4H-Ag, initialized in the P63/mmc phase by GGA-PBEsol -> N(E) within ~0.2 eV of E$_F$ 0.271 states/eV per atom, polycrystalline shear modulus in the Voigt-Reuss-Hill approximation 35.21 GPa, polycrystalline Young's modulus (Hill) 96.15 GPa, total energy with respect to the face-centered cubic phase 3.02 meV/atom, ν$_H$ 0.365, v$_L$ (polycrystal) 3.927 km/s [observed: Ag (Fm-3m): shear modulus 27 GPa (isotropic), Young's modulus 75 GPa (annealed), Poisson's ratio 0.37 (polycrystal, 295 K), longitudinal speed of sound 3600 m/s (typical value)]